Simulation summary

At the r²SCAN+U level, Cr2ThSi2O8 in P422 shows a density of 5.97 g/cm³ and an energy above competing phases of 195 meV/atom.

According to HSEsol, Bi2Mg2Sr in No. 164 has a volume of 31.2 Å³ per atom.

According to DFT-r2SCAN, B2Nb2Ru in No. 127 has a shear modulus of 169 GPa and a Young's modulus of 422 GPa.

According to r²SCAN+rVV10, RaMnO2 in Cmcm has a volume of 16.5 Å³ per atom.

According to DFT-HSE06, Ba2BiEuO6 in No. 148 has a volume of 16.1 Å³ per atom.

At the DFT-r2SCAN level, ordered BeGe0.5Si0.5N2 in No. 6 shows an electronic permittivity by r2SCAN of 4.55.

According to DFT-r2SCAN, CaLu2O4 in Cmcm has a density of 8.08 g/cm³, an energy above competing phases of 44 meV/atom and a cohesive energy of 6.79 eV/atom. Experimentally, CaLu2O4 (CaFe2O4 type, Pnma) has a density of 8.09 g/cm³ (single crystal, X-ray diffraction).

At the DFT-r2SCAN level, CrNaO4Rb in No. 143 shows a density of 3.33 g/cm³, an energy above competing phases of 2 meV/atom and a cohesive energy of 4.49 eV/atom.

According to DFT-r2SCAN, O4ThZr in No. 13 has an electronic permittivity by r2SCAN of 4.57.

At the DFT-r2SCAN level, Sm2O3 (samarium oxide) in No. 148 shows a volume of 16.9 Å³ per atom. Experimentally, Sm2O3 (C2/m) has a volume of 14.97 Å³/atom (diffraction).

At the an optimally tuned hybrid (PBE-based, with a spin-orbit correction) level, Hg3I2S2 in No. 199 shows a theoretical excess of the least direct gap over the band gap, by the optimally tuned hybrid of 0.04 eV.

At the r²SCAN+rVV10 level, ClH2O2Y in No. 11 shows a net moment of 0.00 μB per atom.

At the DFT-r2SCAN level, O4OsRe in No. 65 shows an energy of formation of -1.25 eV per atom.

According to r²SCAN+rVV10, AuSeTl in No. 51 has a volume of 27.2 Å³ per atom.

According to DFT-HSE06, AgCuSe (copper silver selenide) in No. 62 has a theoretical least direct gap of 0.69 eV.

According to r²SCAN+D4, BrS2 in No. 50 has a volume of 34.0 Å³ per atom.